First-principles data

Formula	Space group	System	expt.	Functional	Remark	Result
(010)-oriented Fe₂GeSi surface	Pmn2₁	16.5 Å slab	-	MACE-MPA-0 (machine-learned potential)	-	surface energy 1.87 J/m²
(001)-oriented tantalum surface	Im3̄m	8.2 Å slab	bulk Ta (Im-3m): band gap 0 eV (a metal, no gap)	DFT (PBEsol)	-	computed band gap 0.00 eV
silica	-	thin (110)-oriented layer, ~9 Å thick, outermost O replaced by Se	-	RPBE	-	work function 3.23 eV
(001)-oriented scandium aluminate surface	C2/m	19.2 Å slab	-	DFT (PBE)	-	ionization potential 6.05 eV
SnBiSbTe₄	-	point defect v(Te)× (next to 3 Bi and 3 Sn) in a sheet, supercell size: 28 atoms, reference: pure elements	-	DFT (PBEsol)	doubtful: it includes the strain energy of another functional's geometry	defect formation energy 2.11 eV
InGaAl₂Se₆	R3	-	-	r2SCAN meta-GGA	-	hole mass (harmonic mean over directions) 0.510 m_e
iron rhodium	-	thin (110)-oriented layer, ~8 Å thick, outermost Fe replaced by Ti	-	DFT (PBEsol)	-	mean distance to the nearest neighbour 2.572 Å; height between the outermost atoms 6.620 Å; distance from a replaced site to the nearest atom of the rest of the film 2.582 Å
w-boron nitride	-	point defect O(N), 1-in-18 replacement	-	r2SCAN+D4	doubtful: it includes the strain energy of another functional's geometry	substitution energy 3.48 eV
(100)-oriented HfNbNO₃ surface	P2₁	5.0 Å slab	-	PBE0@PBE	-	computed band gap 4.53 eV
Bi2O2IBr	Pmn21	-	-	DFT (PBEsol)	-	mean electronic relative permittivity 7.474; long-wavelength refractive index (mean over directions) 2.734
Ti₂Pt₂GeSi	R3m	point defect Ge(Ti)× (site 1 of 2), simulation box of 24 atoms	-	r2SCAN meta-GGA	-	mean outward shift of the defect site's first shell of neighbours -0.018 Å; largest shift of a host atom 0.037 Å
Cd₂ZnS₂Se	Imm2	-	-	DFT (PBEsol)	-	volume 23.9 Å³ per atom
GeCS₄	I4̄	point defect In(Ge), 1-in-5 replacement	-	DFT-LDA	doubtful	substitution energy 0.40 eV
ScIn₃N₄	Pm3̄m	-	-	r2SCAN meta-GGA	-	shear modulus (Hill average) 114.6 GPa; Young's modulus (Hill average) 287.1 GPa; energy of mixing from InN and ScN in the Fm-3m structure 46.27 meV/atom; Poisson's ratio (Hill average) 0.253; longitudinal speed of sound in a polycrystal 6.817 km/s; transverse speed of sound in a polycrystal 3.921 km/s
In₄SbAs₃	P4̄3m	-	-	PBE0	-	computed band gap 0.00 eV
GeSeS	Cc	-	-	optB88-vdW	-	mean electron mass 0.37 electron masses